Computed values

Formula  Space group  Method  Remark  Result  experimental value
Sr₄FeO₅  P2₁/m  r2SCAN+U  -  theoretical smallest direct gap 2.57 eV  -
(H₃O)Cs₃(SO₄)₂·H₂O  P1  r²SCAN  -  theoretical smallest direct gap 5.62 eV  -
InPS4  I-4  r2SCAN0  -  theoretical smallest direct gap 4.69 eV; D_calc 3.07 g/cc  band gap 3.44 eV, density 3.177 g/cm³ (tetragonal, calculated from X-ray cell)
YBiSe3  R3m  r2SCAN+rVV10  -  theoretical smallest direct gap 1.35 eV  -
KLaMg₇As₆  P312  r²SCAN  -  theoretical smallest direct gap 1.32 eV  -
Sr₂CdWO₆  R-3  r²SCAN  -  theoretical smallest direct gap 3.72 eV  -
Y₃O₄Br  Cmcm  HSE  -  theoretical smallest direct gap 5.82 eV; D_calc 4.95 g/cc; decomposition energy (negative if stable) 0 meV/atom  -
LiTcO₄  P2/c  r²SCAN  -  theoretical smallest direct gap 2.09 eV  -
TlLuSe₂  R-3m  HSE  -  theoretical smallest direct gap 2.63 eV  -
α-Al2O3  R-3c  r2SCAN0  -  theoretical smallest direct gap 9.74 eV; D_calc 4.07 g/cc; decomposition energy (negative if stable) -370 meV/atom  band gap 9.0 eV (α (corundum), approximate value), density 3.98 g/cm³ (sapphire, 293 K)
SiHF3  Cmc21  HSE  -  theoretical smallest direct gap 10.13 eV  -
MnScTaO₅  Cmc2₁  GGA-PBE  -  theoretical smallest direct gap 1.68 eV  -
NaNbS2  P63/mmc  HSE  -  theoretical smallest direct gap 1.77 eV  -
Rb₂AgFeF₆  Fm-3m  HSE  -  theoretical smallest direct gap 3.77 eV; D_calc 4.44 g/cc  -
SrClF  I4₁md  HSE  -  theoretical smallest direct gap 6.72 eV  -
RbTlBr₃  P2₁/c  HSE  -  theoretical smallest direct gap 2.39 eV  -
Ba₃CdTa₂O₉  P-3m1  r2SCANh  -  theoretical smallest direct gap 5.12 eV; theoretical band gap with SOC 4.81 eV; D_calc 7.89 g/cc; decomposition energy (negative if stable) -53 meV/atom  -
Na₂Ni₃O₆  C2/m  r2SCAN+U  -  theoretical smallest direct gap 1.00 eV  -
PrBi₂O₄I  P4/mmm  HSE  4f levels left out  theoretical smallest direct gap 2.55 eV  -
KBiO₂  C2/c  HSE  -  theoretical smallest direct gap 2.87 eV; D_calc 5.90 g/cc; decomposition energy (negative if stable) -37 meV/atom  -
La2CI2  R-3m  HSE  -  theoretical smallest direct gap 0.97 eV  -
YCuZnAs₂  P3m1  HSE  -  theoretical smallest direct gap 1.19 eV  -
KOH·3H₂O  Amm2  HSE  -  theoretical smallest direct gap 6.04 eV  -
Li₂SrSn  P6₃mc  HSE  -  theoretical smallest direct gap 0.49 eV; D_calc 3.34 g/cc  -
NaUOsO₆  P2₁  r2SCAN+U  -  theoretical smallest direct gap 0.69 eV  -
KCuWS₄  I-4  HSE  -  theoretical smallest direct gap 2.91 eV  -
RbTaO3  P4mm  HSE  -  theoretical smallest direct gap 4.87 eV  -
Na₂BaSnTe₄  I-42m  r²SCAN  -  theoretical smallest direct gap 0.81 eV  -
LiNi3AlO5  C2/m  r2SCAN+U  -  theoretical smallest direct gap 3.53 eV  -
Li₂PbF₆  R-3  HSE  -  theoretical smallest direct gap 5.29 eV  -
LiFeF₄  I4₁/a  r2SCAN+U  -  theoretical smallest direct gap 3.97 eV  -
LaCu₃Fe₄O₁₂  C2/m  HSE  -  theoretical smallest direct gap 0.27 eV; D_calc 6.19 g/cc  -